First-principles data

Q: What does LDA give for Cu2NbRu2TaTi2 [Pmmm] (superlattice with a 1 + 1 repeat)?
A: The DOS within ~0.4 eV of EF is 0.777 states/eV per atom.

Task: estimate the PBE result for AuPt [Cmmm] (superlattice with a 1 + 1 repeat).
Answer: atomic volume 17.0 Å³ per atom

Q: What does PBE+D3(BJ) give for MoS4W [P-6m2]?
A: The harmonic mean of the directional hole effective masses is 0.675 m0.

Task: estimate the HSE03 result for AsFeGaO6Sb [R3] (superlattice with a 1 + 1 repeat) (remark: not the ground state).
Answer: computed band gap Eg 2.68 eV

Task: estimate the HSE03 result for BiLiO6SnTi [R3] (superlattice with a 1 + 1 repeat).
Answer: computed band gap Eg 3.29 eV

Q: What does MS2 give for HfLi2Ta [Pmm2] (remark: doubtful: it includes the strain energy of another functional's geometry)?
A: The E_form is 0.40 eV atom⁻¹.

Q: What does PBEsol give for PdPtSi2 [Pmn2_1] (superlattice with a 2 + 2 repeat)?
A: The atomic volume is 14.7 Å³ per atom.

Q: What does PBEsol give for CoTa2 [Fm-3m]?
A: The DOS within ~0.4 eV of EF is 1.155 states/eV per atom, the degree of spin polarisation around EF is 11.57 % and the maximum atom-resolved spin moment is 0.534 μB.

Task: estimate the GFN1-xTB (tight binding) result for AsGa3In3P5 [Cm] (superlattice with a 2 + 2 repeat).
Answer: atomic volume 24.3 Å³ per atom

Task: estimate the PBE result for LiO3Ti2 [P-3m1].
Answer: E_form -2.54 eV atom⁻¹

Q: What does r²SCAN give for Sc2TaNbO8 [Pmmm] (1 + 1 superlattice) (remark: doubtful: it includes the strain energy of another functional's geometry)?
A: The E_form is -3.40 eV atom⁻¹.

Q: What does r²SCAN give for a 2D sheet of MoSeTe (remark: doubtful)?
A: The ionization potential (IP) is 5.72 eV.

Q: What does LDA give for SnGeSeTe [Pmc21]?
A: The computed band gap Eg is 0.47 eV.

Task: estimate the PBE result for Ga2InN3 [Imm2].
Answer: unit cell dimension a 3.319 angstrom, lattice parameter b 10.00 angstrom, c lattice constant 4.727 angstrom, density ρ 6.271 g cm⁻³, mean nearest-neighbor separation 1.999 angstrom and average distance from Ga to its 4 nearest neighbors 1.982 angstrom

Experimentally, GaSb (F-43m) has a bulk modulus of 57 GPa.
Task: estimate the optB86b-vdW result for gallium(III) antimonide.
Answer: compression modulus 48 GPa

As measured, GeO2 (P42/mnm) has an electronic permittivity of 4.4 (along c). As measured, GeO2 (hexagonal, P3121) has a size of the birefringence of 0.04. As measured, GeO2 (phase not stated) has a refractive index of 2.016 (at 589 nm, cation coordination 6, mean if anisotropic).
Task: estimate the PBEsol result for germanium(IV) oxide [I4_1/amd].
Answer: average ε∞ 4.036, orientationally averaged refractive index in the long-wavelength limit 2.009 and double refraction (ne − no) 0.012

Q: What does PET-OMAD-S (machine-learned potential) give for Ti2Nb2Si3Pd [Pmmm]?
A: The compression modulus is 164 GPa.

In the lab, Cd0.5Zn0.5S0.5Se0.5 (wurtzite, P63mc) shows a band gap of 2.45 eV (film, 300 K, optical transmission).
Task: estimate the HSE06@PBE result for CdSSeZn [P-4m2] (superlattice with a 2 + 2 repeat).
Answer: computed band gap Eg 1.87 eV

Task: estimate the PBE+D3(BJ) result for a 2D sheet of GaInSeTe (two monolayers in the same orientation, selenium above tellurium).
Answer: unit cell dimension a 4.043 angstrom, mean nearest-neighbor separation 2.642 angstrom, vertical distance between the top and bottom atoms 14.30 angstrom and vertical separation of the two layer centers 9.101 angstrom

Task: estimate the mBJ result for PbSSnTe [R3m].
Answer: electron effective mass m* 0.18 m0

Q: What does HSE06@PBE give for a 2D sheet of plumbous bromide (bilayer, 0° twist, Br atop Br)?
A: The computed minimum direct energy gap is 3.739 eV.

Q: What does PBE+D3 give for AsInLi2 [P4/mmm]?
A: The atomic volume is 17.2 Å³ per atom.

Q: What does LDA give for S2SeTeZr2 [P3m1] (remark: doubtful)?
A: The DOS within ~0.4 eV of EF is 0.205 states/eV per atom.

Q: What does PBE give for CdAg [P-3m1] (2 + 2 superlattice)?
A: The ħω_p (directional average) is 7.773 eV, the in-plane Drude plasma frequency is 7.744 eV, the intraband plasma frequency ωp (E ∥ c) is 7.829 eV, the directionally averaged resistivity–mean free path product is 10.41 10⁻¹⁶ Ω m², the ab-plane ρ × λ is 10.15 10⁻¹⁶ Ω m² and the c-axis resistivity scaling figure of merit (ρ0λ) is 10.98 10⁻¹⁶ Ω m².